HSE06 predicts that Pb5Se6 (C2/m) (on the lattice of Sn5Se6) has a density of states within about 0.4 eV of the Fermi energy of 0.428 states/eV per atom.
HSE06 gives BiSbTe2O7 (C2/m) an average volume per atom of 17.4 Å3/atom.
rVV10 gives Ti2ZrMoS8 (P2/m) an average volume per atom of 20.1 Å3/atom.
PBEsol+DMFT gives Mn3PtPdNi7 (Pmmm) a largest long-lived d-shell local moment in the paramagnetic state of 3.581 μ_B and a largest instantaneous d-shell magnetic moment of 3.737 μ_B.
LDA gives ordered ScAuTe1.75Se0.25 (R3m) a calculated bandgap energy of 0.16 eV.
r2SCAN predicts that CrRuFeGa (F-43m) has a heat of formation of 0.03 eV per atom.
PET-MAD-S 1.6 (machine-learned potential) predicts that Cu2GeSSe2 (Cmc2_1) has a lowest optical phonon frequency at Γ (imaginary shown as negative) of 52.51 cm^-1.
PET-OMat-S (machine-learned potential) gives YZn3Al2 (Cmmm) (remark: without LO-TO splitting) a maximum zone-center phonon frequency (no LO-TO splitting) of 346 cm^-1.
PET-OMat-S (machine-learned potential) predicts that ZrNi8 (I4/mmm) has an average volume per atom of 11.8 Å3/atom.
HSE06 predicts that monoclinic WO3 (P21/c) (+1.5% biaxial strain in the (010) plane, other dimensions held) has a calculated smallest direct gap of 2.486 eV. Experiment gives unstrained WO3 (P21/c) a smallest direct gap of 3.5 eV (direct optical gap, photoelectrochemical).
PBEsol gives a 2D sheet of CdSn5O6 (-1.6% biaxial strain in its plane) (remark: doubtful) an ionisation energy of 4.83 eV.
r2SCAN predicts that post-perovskite MgSiO3 has a θD^el of 924.9 K. Experiment gives MgSiO3 (Pbca) a Debye temperature of 732 K (single crystal, from elastic constants, mean sound speed from measured single-crystal elastic constants).
r2SCAN+D3(BJ) predicts that CH8N4O4Te (P-1) has a calculated smallest direct gap of 3.421 eV.
MACE-MPA-0 (machine-learned potential) gives AlAsO4 (P1) a G_VRH of 24.01 GPa, a Hill Young's modulus EH of 50.43 GPa, a Γ-point frequency of the computational cell's topmost phonon branch of 1003 cm^-1, an energy relative to the ordered C2221 structure of 136.8 meV atom⁻¹, a Poisson's ratio from the Hill-averaged bulk and shear moduli of 0.050 and a speed of sound (longitudinal, polycrystalline) of 4.302 km s⁻¹.
MS1 predicts that B2 MnPd (Pm-3m) (remark: not the ground state) has a calculated bandgap energy of 0.00 eV. Experimentally, MnPd (P4/mmm) has a band gap of 0 eV (metallic, no gap).
r2SCAN gives Ca2FeRu3Si2P2 (Iba2) a volumetric mass density of 5.807 g/cm³, a mean nearest-neighbour distance of 2.439 Å, an a-axis lattice constant of 5.742 Å, a lattice constant b of 11.48 Å and a lattice constant c of 9.673 Å.
WC predicts that ordered CuTe0.25Se0.25S1.5 (P1) (remark: doubtful: it includes the strain energy of another functional's geometry) has a heat of formation of -0.11 eV per atom.
PBEsol predicts that ordered Mg3Si0.5Ge1.5 (Cm) has a density of states within about 0.4 eV of the Fermi energy of 0.309 states/eV per atom and an energy relative to the ordered Amm2 structure of 0.287 meV atom⁻¹.
MACE-MPA-0 (machine-learned potential) predicts that SrMn3O4 (P4/mmm) has a C44 of 12.32 GPa and a Poisson's ratio from the Hill-averaged bulk and shear moduli of 0.288.
PET-MAD-S 1.6 (machine-learned potential) gives AuCu3 (P4/nmm) a G_VRH of 26.13 GPa, a Hill Young's modulus EH of 73.56 GPa, a C11 of 144.9 GPa, a C12 of 125.3 GPa, a C13 of 131.1 GPa and a C33 of 133.3 GPa. Experiment gives AuCu3 (fcc, Fm-3m) a Young's modulus of 114.74 GPa (polycrystal).
PBEsol gives Fe2CoSn (F-43m) an a-axis lattice constant of 5.893 Å, a volumetric mass density of 9.388 g/cm³ and a mean nearest-neighbour distance of 2.552 Å.
PBEsol gives Hg3Sn3Se4Te2 (C2/m) a heat of formation of -0.22 eV per atom.
PBEsol predicts that LuPtSi (I4_1md) has a density of states within about 0.2 eV of the Fermi energy of 0.541 states/eV per atom.
r2SCAN predicts that Ag4TeSe2 (P1) (-1% uniaxial strain along [100]) has a density of states within about 0.4 eV of the Fermi energy of 0.113 states/eV per atom.